Crystal, Symmetry, System, Functional, Remark, Highest zone-center phonon [cm⁻¹], observed
monoclinic ZnIn6SiN8, "Pm, monoclinic", -, GFN1-xTB (tight binding), without LO-TO splitting, 734, -
orthorhombic ordered GaP0.5As0.5, "Pmn2_1, orthorhombic", -2% equibiaxial strain in (001), DFT-r2SCAN, without LO-TO splitting, 383, -
cubic SrF2, "Fm-3m, cubic", -0.75% equibiaxial strain in (001), DFT-PBEsol, without LO-TO splitting, 292, "unstrained SrF2 (fluorite, Fm-3m): highest zone-centre phonon = 383 cm⁻¹ (300 K)"
hexagonal BeMnN2, "P6_3/mmc, hexagonal", -, MACE-MPA-0 (machine-learned potential), without LO-TO splitting, 638, -
orthorhombic TiGeO4, "Cmmm, orthorhombic", +1% equibiaxial strain in (100), DFT-PBE, without LO-TO splitting, 753, -
PtSSe, -, 2D slab, PET-OMAD-S (machine-learned potential), without LO-TO splitting, 317, -
trigonal SnPtS3Se, "P3m1, trigonal", -2.4% equibiaxial strain in (0001), PBE+D3(BJ), without LO-TO splitting, 345, -
cubic ThRu2, "Fd-3m, cubic", +1% equibiaxial strain in (001), CHGNet 0.3.0 (machine-learned potential), without LO-TO splitting, 48, -
tetragonal BiCuSeO, "P4/nmm, tetragonal", under 4 GPa pressure, PET-OMat-S+D3(BJ) (machine-learned potential), without LO-TO splitting, 450, -
zinc-blende GaP, -, -, DFT-PBEsol, without LO-TO splitting, 358, "highest zone-centre phonon = 365 cm⁻¹ (zincblende, quoted experimental phonon frequency)"
α-Zr, "P6_3/mmc, hexagonal", -, PET-OMat-S (machine-learned potential), without LO-TO splitting, 138, -
trigonal Na2AgI3, "P-3m1, trigonal", -, SevenNet-0 (machine-learned potential), without LO-TO splitting, 155, -
monoclinic ordered Sc0.5In0.5N, "C2/m, monoclinic", -, PET-OMAD-S (machine-learned potential), without LO-TO splitting, 593, -
rhombohedral InGaO3, "R3c, rhombohedral", uniaxial strain ∥ [0001]: +4.5%, DFT-PBEsol, without LO-TO splitting, 612, -
orthorhombic Y3Sc4AlN8, "Pmmm, orthorhombic", -, DFT-PBEsol, without LO-TO splitting, 681, -
anti-Ruddlesden-Popper Sr4Sb2O, -, -, DFT-PBEsol, without LO-TO splitting, 302, -